Computed values

compound  symmetry  system  functional  remark  result  experimental value
BaAgGa₃  I4mm  -  HSE06  -  bulk modulus K 49 GPa  -
ordered Cd₀.₅Zn₀.₅Te  P4̄m2  -  PBEsol+D3(BJ)  -  ΔE relative to R3m -7.98 meV per atom  -
Ti₄Rh₃Au₅  C2/m  -  WC  -  mean density of states in a window of roughly ±0.4 eV centred on E_F 1.034 states/eV per atom  -
Zr2S3Se  P-3m1  -  MACE-MPA-0+D3(BJ) (machine-learned potential)  -  lowest optical phonon frequency at Γ (imaginary shown as negative) 55.13 cm^-1  -
ordered Sr₀.₅Ca₀.₅AuP  Imm2  -  r2SCAN  -  average distance between Ca and its 12 nearest neighbours 3.215 Å  -
NiPdZn₅  P4/mmm  -  mBEEF  -  calculated energy gap 0.0 eV  -
CsLiSeO₄  F4̄3m  -  LAK  doubtful  harmonic mean of the directional hole effective masses 2.704 m0  -
Cd3MgSeTe3  R3m  -  LDA  -  harmonic mean of the directional hole effective masses 0.151 m0  -
Mg4AuAl  I422  -  HSE06  -  ΔE_f -0.2 eV per atom  -
AuAlS₂  C2/c  +0.75% (001) biaxial strain  r2SCAN  -  lowest optical phonon frequency at Γ (imaginary shown as negative) 55.52 cm^-1; average high-frequency dielectric constant 7.691; polarization-averaged long-wavelength refractive index 2.773  -
Na₃H₂At  I4/mmm  -  r2SCAN+rVV10  -  volume 21 Å^3/atom  -
Hf2RhAu3  P4mm  -0.5% uniaxial strain along [110]  LDA  -  mean density of states in a window of roughly ±0.2 eV centred on E_F 0.462 states/eV per atom; E_strain 0.405 meV per atom; uniaxial tensile stress (negative in compression) -1.451 GPa  -
ordered Hf₀.₅Zr₀.₅SnS₄  Cm  -  PET-OMat-S+D3(BJ) (machine-learned potential)  -  volume 22 Å^3/atom  -
Cs₃Ag₂Cl₂Br₃  I4/mmm  -1% axial strain in the [110] direction  r2SCAN  -  volume 37 Å^3/atom  -
Cs₂SrZn₂S₄  C2/m  -  r2SCAN  doubtful  harmonic mean of the directional hole effective masses 0.969 m0  -
Hf₂Ti₂Al₃  P6/mmm  -  HSE06  -  bulk modulus K 123 GPa  -
PtCu₃  C2/m  -  PBEsol  without LO-TO splitting  highest optical phonon frequency at Γ 253 cm^-1  -
BeHgZnS₃  Imm2  -  PET-OMAD-S (machine-learned potential)  -  κ_l,avg (300 K) 4.066 W/mK; mean κ_lat of the monoisotopic crystal at T = 300 K 4.174 W/mK  -
InGa2AlO6  R-3  -  r2SCAN  -  ΔE_f -2.2 eV per atom  -
ordered VS₁.₂₅Te₀.₇₅  P3m1  -  LDA  -  mean density of states in a window of roughly ±0.4 eV centred on E_F 0.838 states/eV per atom; spin polarisation near the Fermi level 34.99 %; highest spin moment of any atom 1.089 μB  -
Ba4NaCuO6  C2/m  -  MACE-MPA-0 (machine-learned potential)  -  ΔE_f -2.1 eV per atom  -
potassium niobium oxide  P4mm  +2% axial strain in the [001] direction  PBEsol  without LO-TO splitting  highest optical phonon frequency at Γ 621 cm^-1  unstrained KNbO3 (orthorhombic perovskite, Amm2): highest zone-centre phonon = 600 cm⁻¹ (ceramic, 300 K, Raman)
molybdenum dioxydichloride  Pmc2₁  -  r2SCAN  doubtful: it includes the strain energy of another functional's geometry  ΔE_f -1.6 eV per atom  MoO2Cl2 (phase not stated): formation enthalpy = -717 kJ/mol, or -1.49 eV/atom (298 K)
Cd₂Zn₄Se₄STe  P1  -  r2SCAN  -  density 5.323 g cm⁻³; mean NN distance 2.458 Å; unit-cell edge length a 6.758 Å; cell length b 7.148 Å; c-axis lattice parameter 7.164 Å; mean distance between the cadmium site and the 4 closest atoms 2.641 Å  -
VRuRhZn  F4̄3m  -  WC  -  mean density of states in a window of roughly ±0.2 eV centred on E_F 0.250 states/eV per atom; mean magnitude of the group velocity on the Fermi surface 3.099 10⁵ m/s  -
ScGaAlN₃  Imm2  at a pressure of 7.5 GPa  PBEsol  -  calculated energy gap 1.6 eV  -
Na₂TaBiO₆  Fm3̄m  -  r2SCAN  -  electron band mass 0.28 m0  -
Ca2CuO3  Immm  -  PBEsol+DMFT  -  highest long-lived on-site d-electron moment in the paramagnetic (PM) phase 0.751 μB; maximum equal-time d-shell moment 0.906 μB  -
Ca₃SnSe₄  P4/mmm  at a pressure of 0.5 GPa  HISS  -  volume 26 Å^3/atom  -
MgCd₂S₃  P3m1  -  WC  -  calculated min. direct gap 1.365 eV  -
Ga₂B₄As₃Sb₃  P3m1  -  HSE06  -  calculated min. direct gap 0.908 eV; harmonic mean of the directional hole effective masses 0.217 m0  -
NbAu₂  P6/mmm  at a pressure of 12 GPa  PBEsol  -  volume 16 Å^3/atom  NbAu2 (P6/mmm) at ambient pressure: volume = 16.89 Å³/atom (diffraction)